Task: estimate the r2SCAN meta-GGA result for CdInGaSe$_{4}$ [I$\bar{4}$].
Answer: mean atomic volume 27.5 Å^3/atom

Task: estimate the DFT-LDA result for hcp titanium.
Answer: mean atomic volume 16.1 Å^3/atom
In the lab, Ti (P63/mmc) shows a volume of 17.64 Å³/atom (diffraction).